Task: estimate the r2SCAN result for InAl7As7P (Cm) (-1.5% biaxial strain in the (100) plane).
Answer: V/N 22.7 Å3/atom

Task: estimate the EAM (force field) result for Ti3Mo4 (I4/mmm) (-0.8% biaxial strain in the (001) plane).
Answer: strain energy per atom 1.816 meV/atom and average in-plane stress (tensile positive) -2.233 GPa

Task: estimate the MACE-MPA-0 (machine-learned potential) result for intermetallic Mn2Pt3Au3 (Pmmm).
Answer: V/N 16.2 Å3/atom

Task: estimate the HSE06 result for the chromium tantalum niobium nitride Cr2TaNb2N5 (P1) (remark: doubtful: it includes the strain energy of another functional's geometry).
Answer: enthalpy of formation -0.85 eV/atom

Task: estimate the r2SCAN result for Hf3GeO8 (I-42m).
Answer: enthalpy of formation -3.30 eV/atom

Task: estimate the RPA@r2SCAN result for intermetallic CeNi (Cmcm) (remark: doubtful: it includes the strain energy of another functional's geometry).
Answer: enthalpy of formation -0.27 eV/atom
When it is measured, the formation enthalpy is -60.6 kJ/mol (powder, high-temperature direct synthesis calorimetry).

Q: What does PBEsol give for NdGeSi (Cmcm)?
A: The enthalpy of formation is -0.53 eV/atom.

Task: estimate the PBEsol result for the hafnium iron oxide HfFe2O (Cmmm) (spins up-up-down).
Answer: largest local magnetic moment (spin contribution) 2.521 μB, relative energy ΔE (FM start = 0) 8.709 meV per Fe atom, D(E) averaged from about 0.4 eV below to about 0.4 eV above E_F 0.682 states/eV per atom and spin polarization around the Fermi energy -10.66 %